[SevenNet-l3i5 (machine-learned potential)] PbSrRu2O6 (space group Imm2): heat of formation = -1.3 eV atom⁻¹
[GGA-PBEsol] Ag2Al3 (space group #164) (remark: without LO-TO splitting): maximum zone-center phonon frequency (no LO-TO splitting) = 299 cm^-1
[PBE+D3(BJ)] BiNaSe2 (space group #166): shear modulus (VRH average) = 24.23 GPa, polycrystalline Young's modulus (Hill) = 60.50 GPa, C11 = 81.68 GPa, C12 = 23.19 GPa, C13 = 25.98 GPa
[PET-OMat-S (machine-learned potential)] Br3GaLa3 (space group #221): average volume per atom = 33 A^3/atom; vs experimental value: volume = 32.03 Å³/atom (diffraction)
[PET-OMat-S (machine-learned potential)] Ga2Hg3Pt3 (space group #6): lowest Γ-point phonon frequency excluding acoustic modes (imaginary reported as negative) = 19.72 cm^-1
[WC] In2La2LiZn (space group #187): density of states within about 0.2 eV of the Fermi energy = 1.112 states/eV per atom
[r²SCAN] PtSe2, sheet, -0.5% uniaxial strain in its plane, at right angles to a shortest lattice vector: orientationally averaged effective hole mass (harmonic average) = 3.169 m_e, total energy per atom referenced to zero strain = 0.249 meV per atom, uniaxial membrane stress (negative in compression) = -0.379 N/m
[r²SCAN] Hg2Sb2Te5 (space group P3m1), P3m1 order with 43% unlike pairs (remark: doubtful: it includes the strain energy of another functional's geometry): energy difference ΔE with respect to the P-3m1 arrangement having 29% dissimilar-atom pairs = 34.65 meV per atom
[SevenNet-0 (machine-learned potential)] MgO5Zn4 (space group #160), (0001) in-plane biaxial strain of +0.5%: average volume per atom = 12 A^3/atom
[PBE+D3(BJ)] WVSe4 (space group P-6m2), -1.5% uniaxial strain along [1-100]: net magnetization = 0.1 μ_B/atom
[GGA-PBEsol] Co9Ni2Pt (space group #123), under biaxial strain of +4.5% in the (001) plane, other dimensions fixed: net magnetization = 1.4 μ_B/atom
[LDA] CdPbSeTe (space group #160), uniaxial ε_[11-20] = +3%, ε⊥ = 0: total energy per atom referenced to zero strain = 6.608 meV per atom, uniaxial stress σ (positive in tension) = 2.520 GPa